When ZrZnSn$_2$ [P4/mmm, #123] is calculated with HSE06 (remark: without LO-TO splitting), the top zone-centre optical mode is 184 cm⁻¹.
When Cu2GaBTeSe3 [P1] is calculated with PET-MAD-S 1.6 (machine-learned potential), the V/N is 21 Å3/atom.
We ran PET-OMAD-S (machine-learned potential) on RbMgInBr$_6$ [P312, #149] and found that its V/N is 35 Å3/atom.
We ran GW (G₀W₀@PBE) on Sc$_3$InN$_4$ [I4/mmm, #139] (at 4.5 GPa) and found that its calculated band gap is 1.6 eV.
When Ba2ZrSnO6 [Fm-3m] is calculated with PET-MAD-S 1.6+D3(BJ) (machine-learned potential), the κ$_l$,avg (300 K) is 10.08 W/m·K and the directionally averaged lattice thermal conductivity at room temperature without isotope scattering is 10.23 W/m·K.
When RbCdLaF6 [P312] is calculated with r2SCAN (remark: doubtful), the hole eff. mass (directional harmonic avg.) is 6.550 m_e.
When RuCu [P4/mmm] (on the lattice of RuIr) is calculated with rSCAN (remark: doubtful), the net magnetic moment μ is 0.8 Bohr magnetons per atom.
We ran r2SCAN+rVV10 on boehmite (HAlO$_2$) [Cmc2$_1$, #36] and found that its D$_{calc}$ is 3.145 g/cm3, its ⟨d$_{NN}$⟩ is 1.434 Å, its cell parameter a is 2.860 Å, its b is 11.98 Å, its c is 3.695 Å and its mean nearest-neighbour (NN) distance of aluminum for a coordination number of 6 is 1.903 Å. In the lab, it shows a = 2.876, b = 12.24, c = 3.709 Å (diffraction, on the paper's own axes). In the lab, HAlO2 (diaspore, Pnma) shows a density of 3.44 g/cm³ (298 K).
When AlB2-type ScB2 [P6/mmm] is calculated with r2SCAN, the DOS within ~0.2 eV of E$_F$ is 0.281 states/eV per atom and the average Fermi velocity is 6.309 10⁵ m/s.
We ran LAK on CoCuAl$_2$ [P4/mmm, #123] and found that its DOS within ~0.2 eV of E$_F$ is 0.414 states/eV per atom, its average Fermi velocity is 4.537 10⁵ m/s, its spin polarization near the Fermi level is -57.24 % and its largest atomic spin magnetic moment is 1.289 μ_B.
When TaWMo$_4$ [Cmmm, #65] is calculated with rev-vdW-DF2, the DOS within ~0.2 eV of E$_F$ is 0.496 states/eV per atom.
When YPd$_2$Al [P6$_3$/mmc, #194] (at 12 GPa) is calculated with HSE12, the V/N is 17 Å3/atom.
When ZnMoN2 [P63/mmc] (-0.5% biaxial strain in the (0001) plane) is calculated with SevenNet-0 (machine-learned potential), the V/N is 10 Å3/atom.
We ran r2SCAN on Sr$_2$Ni$_2$Ru$_2$SiGe$_3$ [C2, #5] and found that its V/N is 18 Å3/atom.
We ran BLYP on SrGaAlS$_4$ [P4/nbm, #125] and found that its CBM effective mass is 0.41 m_e.
We ran vdW-DF-cx on Au2GeS3 [Cc] (remark: doubtful: the gap is so narrow that the bands may be inverted) and found that its hole eff. mass (directional harmonic avg.) is 0.377 m_e.
We ran LDA on Cs2CaTe2 [Ibam] and found that its CBM effective mass is 0.27 m_e.
We ran LDA on Ta$_2$CrIr [P4/mmm, #123] (at 16 GPa) and found that its DOS within ~0.2 eV of E$_F$ is 0.577 states/eV per atom and its average Fermi velocity is 4.234 10⁵ m/s.
We ran r2SCAN on zinc-blende cadmium sulfide and found that its κ$_l$,avg (300 K) is 16.24 W/m·K and its directionally averaged lattice thermal conductivity at room temperature without isotope scattering is 17.14 W/m·K. As measured, CdS (P63mc) has a thermal conductivity of 0.2 W/(cm K) (300 K).
When Ti$_3$NbIr$_2$ [Cmmm, #65] is calculated with N12, the DOS within ~0.2 eV of E$_F$ is 0.559 states/eV per atom.
When TiVMo$_2$O$_6$ [R3, #146] (+3.6% biaxial strain in the (0001) plane) is calculated with PET-OMat-S (machine-learned potential), the frequency of the lowest Γ-point optical mode (negative values denote imaginary frequencies) is 154.9 cm⁻¹.
We ran TM on Ga$_2$B$_4$N$_3$P$_3$ [C222, #21] and found that its CBM effective mass is 0.25 m_e.
When CaMgPt$_2$Al [I-4m2, #119] is calculated with r2SCAN, the ρ$_{ab}$ (phonon-limited, 300 K) is 10.78 μΩ cm, the phonon resistivity ρ$_{ph}$ parallel to c at room temperature is 7.788 μΩ cm, the EPC constant λ is 0.281 and the electron mean free path (EMFP) at room temperature is 14.49 nm.
When YTeBr [Pmmn] (+1% biaxial strain in the (001) plane) is calculated with LDA, the frequency of the lowest Γ-point optical mode (negative values denote imaginary frequencies) is 50.21 cm⁻¹.